Calculated properties

Calculations on niobium phosphide [P-6m2] (+1% biaxial strain in the (0001) plane) with SCAN yield a cell volume per atom of 16.1 Å³/atom.

Calculations on CoRuSi4 [I41/amd] with PBEsol yield an enthalpy of formation of -0.44 eV per atom.

Calculations on InSb3S6 [R3m] with PET-MAD-S 1.6 (machine-learned potential) (remark: doubtful: it includes the strain energy of another functional's geometry) yield an enthalpy of formation of -0.38 eV per atom.

Calculations on magnesium metagermanate ilmenite (at 3 GPa) with PET-OMat-S (machine-learned potential) yield a cell volume per atom of 9.9 Å³/atom. In experiments on MgGeO3 (R-3) at ambient pressure, the volume is 9.67 Å³/atom (diffraction).